{"formula": "Hf5Si3B", "sg": "P63/mcm", "case": "(0001) surface", "xc": "r²SCAN", "surface energy σ [J/m²]": 2.19}
{"formula": "HgBe3Te4", "sg": "P6_3mc", "xc": "r²SCAN", "atomic volume [Å^3/atom]": 25.5}
{"formula": "MgZn3O4", "sg": "Cm", "case": "F at an interstitial site (F_i)", "xc": "r2SCAN, against HSE06's band edges", "donor level below the CBM [eV]": 2.01, "ionisation energy of the defect's deepest level with respect to the closer band edge [eV]": 1.06, "acceptor charge transition level referenced to the VBM [eV]": 1.06}
{"formula": "CsMg4B3N6", "sg": "P2_1/c", "xc": "HSE06", "theoretical bandgap [eV]": 3.65}
{"formula": "SrLaCuTe3", "sg": "Pnma", "case": "neutral Te-site vacancy (V_Te)", "xc": "r²SCAN", "M_tot(with vacancy) − M_tot(pristine) [μB]": 0.00}
{"formula": "Ba4Ge3O10", "sg": "C2/c", "xc": "PBEsol", "formation enthalpy [eV per atom]": -2.41}
{"formula": "MnSbS2Br", "sg": "C2/m", "xc": "HSE06", "theoretical bandgap [eV]": 2.26}
{"formula": "AgInS2", "sg": "Pna21", "xc": "HSE06", "theoretical Eg (direct) [eV]": 1.66, "theoretical SOC-corrected band gap [eV]": 1.65, "mass density [g/cm^3]": 4.79, "E_hull (compound itself excluded from the hull) [meV per atom]": -63, "experiment": "band gap 1.94 eV (powder, diffuse reflectance), band gap 1.98 eV (300 K, polarized electroreflectance); AgInS2 (chalcopyrite, I-42d): density 5 g/cm³ (low-temperature form)"}
{"formula": "magnesium dimolybdate", "sg": "P2_1/c", "xc": "HSE06", "theoretical Eg (direct) [eV]": 5.31, "theoretical SOC-corrected band gap [eV]": 5.31, "mass density [g/cm^3]": 3.35, "E_hull (compound itself excluded from the hull) [meV per atom]": 8}
{"formula": "RbY2InSe4", "sg": "P2/m", "xc": "r2SCAN+rVV10", "atomic volume [Å^3/atom]": 29.1}
{"formula": "Pb2YTaO6", "sg": "C2/c", "xc": "r²SCAN", "net spin moment [Bohr magnetons per atom]": 0.00}
{"formula": "NaZnGe", "sg": "P4/nmm", "xc": "r²SCAN", "formation enthalpy [eV per atom]": -0.13}
{"formula": "CsNaSr2Ru6As6", "sg": "P4mm", "xc": "r2SCAN+rVV10", "mean surface energy of the equilibrium morphology [J/m²]": 0.39, "percentage of total facet area from the dominant form in the equilibrium morphology [%]": 80, "flatness of the minimum-surface-energy crystal shape": 8.06, "equilibrium crystal shape (ECS) elongation": 1, "sphericity Ψ of the equilibrium particle shape": 0.50}
{"formula": "half-Heusler MgNiSb(100) surface", "case": "non-spin-polarized", "xc": "r2SCAN+rVV10", "surface energy σ [J/m²]": 1.42}
{"formula": "BaSr9Be4Ti2N12", "sg": "P2_1/m", "xc": "r²SCAN", "elastic shear modulus [GPa]": 32, "Young's modulus E [GPa]": 85}
{"formula": "Ti4(CN2)N4", "sg": "Immm", "xc": "r²SCAN", "remark": "the magnetic order is undecided", "maximum on-site magnetic moment [μB]": 0.21, "saturation magnetic polarisation Js [T]": 0.06, "magnitude of the spin polarization at the Fermi level [%]": 2, "energetic preference for ferromagnetism over the lowest-lying alternative ordering [meV per magnetic atom]": -1}
{"formula": "Rb4La4Ta7ReO28", "sg": "Cm", "xc": "r2SCANh", "theoretical bandgap [eV]": 1.24}
{"formula": "titanium oxysulfate(001) surface", "sg": "P4/n", "xc": "r2SCAN+U+rVV10", "ionization potential [eV]": 9.34}
{"formula": "ScZr2Ni2(02-21) surface", "sg": "R-3", "case": "non-spin-polarized", "xc": "r²SCAN", "surface energy σ [J/m²]": 1.74}
{"formula": "15R-silicon carbide", "case": "pH: 7", "xc": "a Pourbaix diagram (r2SCAN, with tabulated energies of ions and oxides)", "energy above the Pourbaix hull at pH = 7 and E = 1.23 V [eV per atom]": 6.40, "dissolved plus gaseous atom fraction on an O- and H-free basis (pH = 7, E = 1.23 V) [%]": 100, "Pilling–Bedworth ratio for the O-containing solids formed at pH 7 and 1.23 V": 0.0}
{"formula": "Zn3ScN3", "sg": "P63/mmc", "xc": "r²SCAN", "atomic volume [Å^3/atom]": 11.4}
{"formula": "SrAgVO4", "sg": "P2_1/c", "case": "Hg substitutional on Ag (Hg_Ag)", "xc": "the study of a defect (r2SCAN, against HSE06's band edges)", "E_f(defect) at EF = (EV + EC)/2 for the most favorable chemical potentials [eV]": 1.22}
{"formula": "Mn5Co2Rh2Au4Si", "sg": "Cmmm", "xc": "r²SCAN", "maximum on-site magnetic moment [μB]": 3.90, "saturation magnetic polarisation Js [T]": 0.00, "magnitude of the spin polarization at the Fermi level [%]": 0.00, "energetic preference for ferromagnetism over the lowest-lying alternative ordering [meV per magnetic atom]": -10.1}
{"formula": "Y3CoSi4", "sg": "P-62c", "xc": "r²SCAN", "remark": "the magnetic order is undecided", "maximum on-site magnetic moment [μB]": 0.23, "saturation magnetic polarisation Js [T]": 0.02, "magnitude of the spin polarization at the Fermi level [%]": 8, "energetic preference for ferromagnetism over the lowest-lying alternative ordering [meV per magnetic atom]": 0.0}